- LiNbO3-type MgTiO₃ (R3c): GGA-PBEsol compression modulus 171 GPa; vs experiment: MgTiO3 (R-3): bulk modulus 161 GPa (single crystal, high-pressure single-crystal X-ray diffraction)
- KAuO2 (C2/m): GGA-PBEsol compression modulus 52 GPa
- ordered Nb₀.₈₇₅Ta₀.₁₂₅ (I4/mmm): GFN1-xTB (tight binding) compression modulus 113 GPa
- ZrNbCGa (P3̄m1): PET-MAD-S 1.6 (machine-learned potential) compression modulus 153 GPa
- PoTeCl2 (C2/m): optPBE-vdW compression modulus 16 GPa
- PbPtS₂Se₂ (Imm2): PET-OMat-S (machine-learned potential) compression modulus 29 GPa
- Hg2Cd3SSe4 (Imm2): GGA-PBEsol compression modulus 53 GPa
- TiPdIn (P6₃/mmc): MACE-MPA-0 (machine-learned potential) compression modulus 110 GPa
- ordered Mg₀.₅Zn₀.₅La₂ (P4/mmm): GGA-PBEsol compression modulus 34 GPa
- SrCaNi₂Zn (Imm2): PET-OMat-S (machine-learned potential) compression modulus 48 GPa
- CsK₂I₃ (P3̄m1): GGA-PBEsol compression modulus 11 GPa
- KLuO₂ (P6₃/mmc): PET-OMAD-S (machine-learned potential) compression modulus 61 GPa
- Zr₃Ta₆BC₂ (C2/m): GGA-PBEsol compression modulus 180 GPa
- MgZn₂F₆ (P3̄1m): GGA-PBEsol compression modulus 99 GPa
- Ag3Al2GaO6 (C2/m): GGA-PBEsol compression modulus 166 GPa
- ordered Cd₀.₂₅Hg₀.₂₅Zn₀.₅Te₀.₅Se₀.₅ (P2): Stillinger-Weber (force field) compression modulus 59 GPa
- BiSb3Te4I4 (P3m1): HSE06+D3(BJ) compression modulus 28 GPa
- Mo8Pd (I4/mmm): GGA-PBEsol compression modulus 262 GPa
- Ti₃Rh (Fm3̄m): HSE12s (remark: not the ground state) compression modulus 158 GPa
- Ba₂CN₂F₂ (P3̄m1): GGA-PBEsol compression modulus 56 GPa
- Mg₆S₃OSe₂ (P1): GGA-PBEsol compression modulus 60 GPa
- ordered BeZn₁.₅Cd₀.₅Se₀.₅S₁.₅Te (P1): HSE06 compression modulus 63 GPa
- MgHf2Pt2 (Immm): GGA-PBEsol compression modulus 160 GPa
- ordered Mg₀.₇₅Cd₀.₂₅O (Cmmm): PET-OMat-S (machine-learned potential) compression modulus 144 GPa